First-principles data

Crystal	Space group	Method	Volume [Å³/atom]	expt.
Rb2ZrBr6	Fm-3m	PET-OMat-S (machine-learned potential)	37.1	-
LiCN	R3m	PBEsol	14.0	LiCN (Pnma): volume = 17.69 Å³/atom (diffraction)